Computed values

At the DFT (r2SCAN) level, BaCaAsF in P4/nmm shows a total magnetic moment per atom of 0.0 μB/atom.
At the DFT (r2SCAN) level, RaRu2O6 in P-31m shows an E_form of -1.6 eV per atom.
At the vdW-DF2 level, (H3PO)(PI3) in P1 shows a volume of 26 Å³/atom.
At the DFT (r2SCAN) level, La2Ni3Zn14 in R-3m shows a volume of 15 Å³/atom.
According to GW (G₀W₀@r2SCAN), K2GeF6 in Fm-3m (start: r²SCAN) has a computed electronic band gap of 11.7 eV.
At the r2SCAN linear response level, rock-salt NiO (transition: Néel) shows a linear-response Curie–Weiss temperature Θ_CW of -489 K, a linear-response magnon bandwidth W of 179 meV and a magnon velocity v_m calculated by the linear-response method of 60.5 km/s. In the lab, it shows a Curie-Weiss temperature of -1310 K and a highest magnon energy of 117 meV (roughly, at 78 K, by inelastic neutron scattering, on a crystal with four domains).
According to r2SCAN+U, trirutile Cr2TeO6 has an E_form of -1.9 eV per atom.
At the hybrid DFT (HSE06) level, SrLaO2F in P3m1 shows a total magnetic moment per atom of 0.0 μB/atom.
At the r2SCAN+U+rVV10 level, CsCoFeO4 in I-4 shows a mass density of 3.80 g/cm^3.
At the DFT (r2SCAN) level, Y3Mn3ZnGa2 in P-62m shows a computed electronic band gap of 0.0 eV.
According to DFT (r2SCAN), Hg3S2Cl2 in C222 has a total magnetic moment per atom of 0.0 μB/atom.
At the r2SCAN+rVV10 level, HgIBr in Cmc21 shows a lattice energy (E_latt) of 92.3 kJ mol⁻¹ and a lattice energy E_latt excluding the dispersion term of 48.8 kJ mol⁻¹.
According to r2SCAN+U, LiMnCl4 in P21212 has a volume of 22 Å³/atom.
At the r2SCAN+rVV10 level, CsAgBr2 in P4/nmm shows a volume of 35 Å³/atom. As measured, CsAgBr2 (Cmcm) has a volume of 33.86 Å³/atom (diffraction).
According to r2SCAN+U, Mn6V2O11 in P-1 has a maximum on-site magnetic moment of 4.03 μ_B, a J_s of 0.00 T and an energy of the lowest non-ferromagnetic order relative to the ferromagnetic state of -56 meV per magnetic atom.
At the r2SCAN+rVV10 level, Cs2SnI2Cl2 in Fmm2 shows a mass density of 4.05 g/cm^3 and a cohesion energy of 3.11 eV per atom.